Compound & Symmetry & System & experimental value & Functional & Remark & Result \\
\hline
tetragonal Sr$_2$PtH$_4$ & I4/mmm & +1% biaxial strain in the (001) plane & - & DFT-HSE06 & without LO-TO splitting & highest zone-center phonon frequency 2055 cm⁻¹ \\
monoclinic PbSb$_2$O$_6$ & C2/m & - & - & DFT-HSE06 & - & mean electron effective mass 0.47 electron masses \\
tetragonal ordered Sn$_{0.5}$Ge$_{0.5}$O$_2$ & I$\bar{4}$m2 & at 10 GPa & - & DFT-HSE06 & - & theoretical band gap 3.66 eV \\
BaYCuSe3 & Cmcm & - & - & PBEsol0 & - & theoretical smallest direct gap 2.682 eV \\
Sc3Tl2InTe6 & C2/m & - & - & PET-OMat-S (machine-learned potential) & - & volume 31.9 Å³ per atom \\
tetragonal Ge$_2$SiC & P$\bar{4}$m2 & at 3 GPa & - & GFN1-xTB (tight binding) & - & density of states within about 0.2 eV of the Fermi level 0.095 states/eV per atom \\
tetragonal Zr$_4$IrGa & I422 & - & - & DFT-PBEsol & - & resistivity at 300 K 99.2 μΩ cm \\
rhombohedral CsNdSe$_2$ & R$\bar{3}$m & - & - & DFT-HSE06 & - & volume 34.8 Å³ per atom \\
hexagonal Ca$_3$Al$_4$Sn$_2$ & P$\bar{6}$2m & - & - & DFT-r2SCAN & - & resistivity from phonons at 300 K (in the basal plane) 38.53 μΩ cm; resistivity from phonons at 300 K (along c) 18.32 μΩ cm; electron-phonon coupling constant λ 0.435; electrons' mean free path at 300 K 8.380 nm \\
Zn4SSe2Te & P-4m2 & - & - & GAM & - & lowest optical phonon at the zone centre (negative if imaginary) 54.48 cm⁻¹ \\
Ta3Mo5 & Im-3m & - & - & PET-OMAD-S (machine-learned potential) & - & formation energy -0.14 eV per atom \\
tetragonal LiLa$_2$CuO$_2$Te$_2$ & P$\bar{4}$m2 & - & - & rMS-RPBEl & doubtful & mean electron effective mass 0.47 electron masses \\
cubic ordered Rb$_{0.5}$K$_{0.5}$ZnF$_3$ & Fm$\bar{3}$m & - & - & DFT-PBEsol & - & volume 13.6 Å³ per atom \\
CaCu2SiTe4 & I-42m & - & - & DFT (LDA) & doubtful: the cell is unstable against strain in DFT & elastic constant C11 68.88 GPa; elastic constant C12 57.37 GPa; elastic constant C13 44.88 GPa; elastic constant C33 51.05 GPa; elastic constant C44 -24.28 GPa \\
cubic Cs$_2$KMoBr$_6$ & Fm$\bar{3}$m & - & - & DFT-r2SCAN & - & largest spin moment on one atom 2.395 μB \\
trigonal RbNaPtC$_2$ & P3m1 & - & - & PET-MAD-S 1.6 (machine-learned potential) & - & volume 23.3 Å³ per atom \\
trigonal V$_2$CN & P3m1 & - & - & r²SCAN+SOC & - & density of states within about 0.4 eV of the Fermi level 0.672 states/eV per atom \\
Cd4MgHgSe5Te & Cm & - & - & DFT-HSE06 & - & volume 29.7 Å³ per atom \\
orthorhombic NbMoB$_2$ & Pmc2$_1$ & - & - & DFT-r2SCAN & - & electron-phonon coupling constant λ 0.769; electrons' mean free path at 300 K 4.457 nm \\
monoclinic Y$_5$LuN$_6$ & C2/m & - & - & DFT-PBEsol & without LO-TO splitting & highest zone-center phonon frequency 563 cm⁻¹ \\
trigonal Cs$_2$PuCl$_6$ & P$\bar{3}$m1 & +2.4% biaxial strain in the (11-20) plane & - & DFT-HSE06 & - & theoretical band gap 3.07 eV \\
tetragonal Pd$_2$Cu$_2$InSn & I4mm & +0.8% biaxial strain in the (110) plane & - & r²SCAN+rVV10 & - & theoretical band gap 0.00 eV \\
MgSe & Pmmn & - & MgSe (Fm-3m): bulk modulus = 62.8 GPa (powder, energy-dispersive X-ray diffraction under pressure) & DFT-r2SCAN & - & bulk modulus 34 GPa \\
tetragonal Ag$_4$CuAu$_3$Bi$_4$ & I$\bar{4}$2m & on the lattice of Ag4CuAu3Sb4 & - & DFT-PBEsol & - & lowest optical phonon at the zone centre (negative if imaginary) 14.23 cm⁻¹ \\